Crystal  Symmetry  Case  Method  Volume per atom [Å³/atom]  measured
AlTaScAs  Pm, monoclinic  -  DFT (PBEsol)  17.1  -
ZrHfC₂  C2/m, monoclinic  -  DFT (PBEsol)  12.5  -
MoNbSe₂S₂  P-6m2, hexagonal  2 + 2 superlattice  GFN1-xTB (tight binding)  17.6  -
GaRe₃  I4/mmm, tetragonal  -  DFT (PBEsol)  14.4  -
GaIn₃P₄  R3m, rhombohedral  -  PET-OMat-S (machine-learned potential)  25.1  -
ZnCdMg₂Se₄  C2/m, monoclinic  -  MACE-MPA-0+D3(BJ) (machine-learned potential)  20.3  -
Sn2S3Te  C2  -  DFT (PBEsol)  30.2  -
magnesia  F-43m, cubic  -  PET-MAD-S 1.6 (machine-learned potential)  11.9  MgO (Fm-3m): volume 9.34 Å³/atom (diffraction)